K3NO4 (Pnma); r2SCAN; volume 15.3 Å³/atom [measured: volume 15.38 Å³/atom (diffraction)]
Hf3PtAl3Si2 (P-62m); r2SCAN; volume 16.6 Å³/atom
Rb6PuO6 (R-3); r2SCAN+U; volume 21.5 Å³/atom
AlScSi (Cmcm); r2SCAN; volume 17.2 Å³/atom
Pb₂PtNa (Cmcm); r2SCAN; volume 24.9 Å³/atom
InPd₉Y₂ (P4/mmm); r2SCAN; volume 16.8 Å³/atom
Ir₂CrMo (Pmm2); r2SCAN; volume 14.2 Å³/atom
La2Ni3ZnSn4 (P-4m2); r2SCAN; volume 20.9 Å³/atom
Hf4C2Te (R-3m); r2SCAN; volume 17.2 Å³/atom
Rb4Ba2SnSb4 (Cc); r2SCAN+rVV10; volume 42.9 Å³/atom
NbTaNa₂Te₄ (P6̄m2); r2SCAN+rVV10; volume 24.9 Å³/atom
ZnCuCs₂Cl₆ (I4/mmm); r2SCAN+U+rVV10; volume 25.8 Å³/atom
NaBC4O8 (Cmcm); r2SCAN; volume 11.6 Å³/atom [measured: volume 11.74 Å³/atom (295 K, diffraction)]
GaAgLiF₅ (C2/c); r2SCAN; volume 12.6 Å³/atom
Al₁₀Pd₂Ca (Cmcm); r2SCAN; volume 16.7 Å³/atom
RuTi₅ (P4/mmm); r2SCAN; volume 16.4 Å³/atom